Simulation summary

Task: estimate the PBE+D3(BJ) result for NbLaS₄ [Cm].
Answer: minimum distance from Nb to its nearest neighbors 2.400 Å and d_max from Nb to its first coordination shell 2.579 Å

Q: What does DFT (PBE) give for BeBaS₄ [P2₁/c] (remark: doubtful)?
A: The electron band mass is 0.63 mₑ.

Task: estimate the DFT (PBEsol) result for In2Ga2AlN5 [Imm2].
Answer: d_max from Al to its first coordination shell 1.917 Å

Q: What does DFT (PBEsol) give for InAuCs₂Cl₆ [P4/mmm]?
A: The average volume per atom is 28.5 Å³ per atom.

Q: What does r2SCAN meta-GGA give for IrP₂ [P2₁/c]?
A: The harmonic mean of the directional hole effective masses is 0.432 mₑ.

Q: What does DFT (PBE) give for NbBiSn₂O₆ [P4/mmm]?
A: The lowest zone-center optical phonon frequency (negative if imaginary) is -236.7 cm^-1.

Q: What does DFT (PBEsol) give for In3P2As [Imm2]?
A: The K_0 is 63 GPa.

Task: estimate the r2SCAN meta-GGA result for La₂AsO₂ [I4/mmm].
Answer: formation energy from the elements -2.96 eV per atom

Q: What does DFT-LDA give for TiVO4 [Pmn21] (remark: doubtful: it includes the strain energy of another functional's geometry)?
A: The formation energy from the elements is -2.97 eV per atom.

Q: What does PBE+D3(BJ) give for MoReSe4 [P-6m2]?
A: The average DOS within approximately ±0.2 eV of the Fermi level is 0.562 states/eV per atom, the spin polarization near the Fermi level is 5.84 % and the maximum local spin moment is 0.185 μB.

Q: What does rev-vdW-DF2 give for GeBi2Te4 [R-3m] (-1% biaxial strain in the (0001) plane)?
A: The cell length a is 4.315 Å, the cell length c is 41.90 Å, the density ρ is 7.381 g/cm^3, the average nearest-neighbor distance is 3.038 Å, the minimum distance from Bi to its nearest neighbors is 3.066 Å and the d_max from Bi to its first coordination shell is 3.265 Å.
Experimentally, unstrained GeBi2Te4 (trigonal, R-3m) has a = 4.323 Å and a density of 7.512 g/cm³ (calculated from X-ray cell).

Q: What does PW91 give for cubic CdSe [F4̄3m]?
A: The arithmetic mean of the Voigt and Reuss shear moduli is 14.64 GPa, the VRH Young's modulus is 39.86 GPa, the elastic constant C11 is 59.02 GPa, the elastic constant C12 is 42.39 GPa and the elastic constant C44 is 21.38 GPa.
Experimentally, CdSe (F-43m) has a Young's modulus of 53 GPa (film, on GaSb (211)B substrate, nanoindentation). Experimentally, CdSe (P63mc) has a shear modulus of 15 GPa (polycrystal, 298 K).

Task: estimate the PBE+D3(BJ) result for BaMg2Bi2 [P-3m1] (+3% biaxial strain in the (0001) plane).
Answer: average volume per atom 34.7 Å³ per atom
In experiments on unstrained BaMg2Bi2 (P-3m1), the volume is 33.63 Å³/atom (diffraction).

Q: What does r2SCAN meta-GGA give for NiTiGe₂Si₂ [C2] (at a pressure of 10 GPa)?
A: The average DOS within approximately ±0.2 eV of the Fermi level is 0.522 states/eV per atom.

Q: What does DFT (PBEsol) give for HfSn3S8 [P4/mmm] (at 5 GPa)?
A: The average DOS within approximately ±0.4 eV of the Fermi level is 0.605 states/eV per atom.

Q: What does DFT (PBE) give for Zr₃HfO₈ [Amm2] ((001)-plane biaxial strain: +1.5%, cell clamped out of plane)?
A: The elastic strain energy is 8.171 meV per atom and the half-trace of the in-plane stress tensor (compression negative) is 7.858 GPa.

Q: What does DFT-LDA give for HfSiO₄ [I4̄m2] ((001) biaxial strain, ε = +0.75%)?
A: The average volume per atom is 11.1 Å³ per atom.
When unstrained HfSiO4 (I41/amd) is measured, the volume is 10.73 Å³/atom (diffraction).

Task: estimate the DFT (PBEsol) result for AlB2-type TiB2 [P6/mmm].
Answer: elastic constant C33 480.4 GPa, elastic constant C44 273.4 GPa, Poisson's ratio from the Hill-averaged bulk and shear moduli 0.119, isotropic aggregate V_P 11.69 km/s, polycrystalline transverse sound velocity 7.689 km/s and Debye temperature Θ_D from the average sound velocity 1233 K
When it is measured, the C33 is 458.1 GPa (single crystal, 300 K), the C44 is 250 GPa (single crystal), the Poisson's ratio is 0.11 (ceramic, hot pressed), the longitudinal speed of sound is 11.21 km/s (ceramic, hot pressed, 98.5% TiB2, zero void fraction), the transverse speed of sound is 7.32 km/s (ceramic, density 4.48 g/cm3) and the Debye temperature is 1010 K.

Task: estimate the PET-OMat-S (machine-learned potential) result for VMnO₄ [Pmn2₁] (shear strain of +2.25% between the [100] and [001] directions).
Answer: elastic strain energy 0.998 meV per atom and shearing stress (τ) 1.310 GPa

Q: What does DFT (PBE) give for Cd₃Pd₃P₂ [Pm]?
A: The average volume per atom is 18.6 Å³ per atom.

Task: estimate the GLLB-SC result for Li₂Si₂O₅ [Ccc2] ((001) biaxial strain, ε = +2%).
Answer: electron band mass 0.60 mₑ

Task: estimate the MACE-MPA-0 (machine-learned potential) result for AgCu2Ga [F-43m] (remark: without LO-TO splitting).
Answer: highest-frequency Γ mode without LO–TO splitting 173 cm^-1

Task: estimate the PET-OMAD-S+D3(BJ) (machine-learned potential) result for Ga₇P₄Sb₃ [Cm] (Cm chemical order, 52% hetero-pairs).
Answer: average volume per atom 22.5 Å³ per atom

Q: What does DFT (PBE) give for Ta2W2S7Se [P3m1] (remark: doubtful: it includes the strain energy of another functional's geometry)?
A: The formation energy from the elements is -0.93 eV per atom.

Q: What does GFN1-xTB (tight binding) give for Ga₂InP₂As [P3m1] (at a pressure of 2 GPa) (remark: without LO-TO splitting)?
A: The highest-frequency Γ mode without LO–TO splitting is 353 cm^-1.

Q: What does DFT (PBEsol) give for V₂GdPbO₅ [P4/mmm] (remark: doubtful)?
A: The density ρ is 8.457 g/cm^3, the average nearest-neighbor distance is 2.079 Å, the cell length a is 3.832 Å, the cell length c is 7.306 Å and the average Gd-site bond length (8 nearest neighbors) is 2.443 Å.

Q: What does DFT (PBEsol) give for RuVO₄ [Cmmm]?
A: The average DOS within approximately ±0.2 eV of the Fermi level is 0.589 states/eV per atom.

Q: What does DFT (PBE) give for CsCl-type AlNi ((110) biaxial strain, ε = -0.8%)?
A: The average volume per atom is 12.0 Å³ per atom.
As measured, unstrained AlNi (Pm-3m) has a volume of 11.96 Å³/atom (diffraction).

Task: estimate the DFT (PBE) result for Cd₈Se₂Te₃S₃ [Pm].
Answer: computed smallest direct gap 0.381 eV

Task: estimate the optB88-vdW result for InSb [P4/nmm].
Answer: average volume per atom 30.6 Å³ per atom
As measured, InSb (F-43m) has a volume of 33.85 Å³/atom (diffraction).

Q: What does PET-OMAD-S (machine-learned potential) give for NaLiTaNbO6 [R3] (-3% biaxial strain in the (11-20) plane)?
A: The elastic strain energy is 16.46 meV per atom and the half-trace of the in-plane stress tensor (compression negative) is -8.152 GPa.

Task: estimate the PBEsol0 result for CuLi₂Cl₃ [P3̄m1] (at a pressure of 3 GPa).
Answer: computed smallest direct gap 5.515 eV